Calculated properties

ScSbO₃ in C2/c | r2SCAN | dNN(Sb–O) 2.00 Å | dNN(Sc–O) 2.07 Å
Pd5Bi2 in Cccm | r2SCAN | nearest-neighbour spacing d(Pd–Pd) 2.81 Å | dNN(Pd–Bi) 2.83 Å
Na3Mg2TcO6 in C2/m | r2SCAN | average Bader charge of Na 0.86 e | average Bader charge of Mg 1.75 e | average Bader charge of Tc 2.29 e | average Bader charge of O -1.39 e
La₆CrSn₂S₁₄ in P1 | r2SCAN shifted to the HSE06 gap | real part of the refractive index at 589 nm with the electric field 28° off the a axis 2.58 | n (λ = 589 nm, E at 27° to b) 2.62 | index of refraction at 589 nm for light polarized 63° from the c-axis 2.69
PdSnGe in F-43m | HSE06 | calculated band gap Eg 0.00 eV
Pt₃BBi in C2/m | HSE06 | calculated electronic band gap Eg with SOC included 0.00 eV
LaCrPuO₆ in P3̄1c | r2SCAN shifted to the HSE06 gap | calculated onset energy in excess of the band gap Eg 0.19 eV | direct absorption onset at α = 10 μm⁻¹ 2.15 eV | direct absorption coefficient at 589 nm 4.6 per μm | η_max of an ideal 0.5 μm thick solar cell (direct transitions only) 19.5 %
Hg₃UTe₂Br₆ in C2/m | HSE06 | maximum absolute site-projected moment within U spheres 1.93 μB
TmMo₆Se₈ Chevrel phase | r2SCAN | mean interband ε″ (800–2500 nm) 3.8
Rb₂MnF₅ in P4/mmm | r2SCAN+U | rigidity modulus 13.4 GPa | modulus of elasticity 34.1 GPa | Poisson's coefficient ν 0.27 | density 3.52 g/cm^3 | incompressibility K 22.4 GPa | universal elastic anisotropy index 1.8
La₇Fe₄C₉ in C2/m | r2SCAN | elastic modulus c46 -4.5 GPa
Au3Zn5 in C2/m | r2SCAN | average Bader charge of Au -0.81 e | average Bader charge of Zn 0.49 e
CaCoSi2O6 in C2/c | r2SCAN+U | maximum sphere-projected spin moment 2.63 μB [experiment: ordered moment = 3.3 μB (for Co, give or take 0.15, by neutron diffraction, on a powder)]
GaSiSe in R3̄m | r2SCAN+rVV10 shifted to the HSE06 gap | calculated onset energy in excess of the band gap Eg 0.20 eV | direct absorption onset at α = 10 μm⁻¹ 3.20 eV | direct absorption coefficient at 589 nm 1.5 per μm | η_max of an ideal 0.5 μm thick solar cell (direct transitions only) 23.0 %
KDy(SeO₄)₂ in P3̄ | r2SCAN (remark: 4f levels left out) | energy above the convex hull 34 meV/atom | density 4.00 g/cm^3
Ga₂CrVO₆ in R3 | r2SCAN+U | Ga 4s orbital occupancy per atom 0.5 | band center ε_4s − E_VBM of occupied Ga states -7.32 eV | Ga 4p orbital occupancy per atom 0.7 | band center ε_4p − E_VBM of occupied Ga states -5.45 eV | Cr 3d orbital occupancy per atom 4.1 | band center ε_3d − E_VBM of occupied Cr states -2.82 eV